Calculated properties

Crystal & Symmetry & Case & experimental value & Functional & Mean atomic volume [Å^3/atom] \\
\hline
BaIr2Ga5 & Immm & - & - & SevenNet-0 (machine-learned potential) & 20.5 \\
wurtzite ZnO & P63mc & (10-10) in-plane biaxial strain of +1.2% & unstrained ZnO (P63mc): volume 11.90 Å³/atom (293 K, diffraction) & SCAN+rVV10 & 11.8 \\
Sc3InAlN5 & R3m & - & - & revTPSS & 11.2 \\
La2Al & Pnma & - & - & PET-OMat-S (machine-learned potential) & 30.8 \\
2H-MoTe2 & P63/mmc & (11-20) in-plane biaxial strain of +0.75% & unstrained MoTe2 (P63/mmc): volume 24.96 Å³/atom (diffraction) & LDA & 24.4 \\
In5As2Sb3 & Immm & - & - & GGA-PBEsol & 25.5 \\
SrMgAl3 & I-4m2 & - & - & GGA-PBEsol & 23.1 \\
Co2HfZr2S8 & C2/m & - & - & LDA & 17.3 \\
SrCaCo8Sn4 & I422 & - & - & SevenNet-0 (machine-learned potential) & 17.0 \\
LaRuCrSi2 & I-4m2 & - & - & r²SCAN & 18.0 \\
Ta3NbW2C3 & P3m1 & - & - & BEEF-vdW & 13.5 \\
Sn5S3SeTe & R3m & - & - & r²SCAN & 27.1 \\
BaLuP2O8 & P-3m1 & at p = 4 GPa & - & GGA-PBEsol & 14.7 \\
Hg3MgS4 & Amm2 & - & - & GGA-PBEsol & 24.7 \\
ScHfAu4Si2 & Amm2 & (001) in-plane biaxial strain of -0.8% & - & GGA-PBEsol & 17.0 \\
OsGaO4 & P21/c & (100) in-plane biaxial strain of +1% & - & PET-MAD-S 1.6 (machine-learned potential) & 10.5 \\
Co2Ni3Pt5Cu6 & P1 & P1-ordered, unlike-pair fraction 62% & - & EAM (force field) & 12.2 \\
In2AlN3 & P3m1 & - & - & rSCAN & 13.8 \\
Mg4La4BiSb3O2 & Amm2 & - & - & optPBE-vdW & 24.1 \\
SnWS2Se2 & Pm & at 4 GPa & - & rVV10 & 21.8 \\
LiTaO2 & P3m1 & P3m1-ordered, unlike-pair fraction 25% & - & GGA-PBEsol & 9.5 \\
W2Pt4CuNi & P4/nmm & - & - & MACE-MPA-0 (machine-learned potential) & 14.5 \\
Mo8Ni & I4/mmm & - & - & MACE-MPA-0 (machine-learned potential) & 15.2 \\
Cu5Al6 & Immm & - & - & BEEF-vdW & 14.2 \\
orthorhombic SrZrO3 & Pnma & - & volume 13.79 Å³/atom (diffraction) & GGA-PBEsol & 13.7 \\
Nb3Pd4 & I4/mmm & - & - & r²SCAN & 16.3 \\
TiAlO3 & Pnma & - & - & GGA-PBEsol & 9.0 \\
RuIrO4 & Cmmm & +1% uniaxial strain along [010] & - & r²SCAN & 10.7 \\
BSe & R-3m & - & - & PET-OMAD-S+D3(BJ) (machine-learned potential) & 15.1 \\
C9H3BCl4F2N2 & P-1 & at p = 1.5 GPa & C9H3BCl4F2N2 (P-1) at ambient pressure: volume 13.74 Å³/atom (90 K, diffraction) & r²SCAN+D3(BJ) & 12.3 \\
VRhCoNi & Pmmm & - & - & MACE-MPA-0 (machine-learned potential) & 12.2 \\
Pb6SSe3Te2 & P3m1 & - & - & r²SCAN & 30.7 \\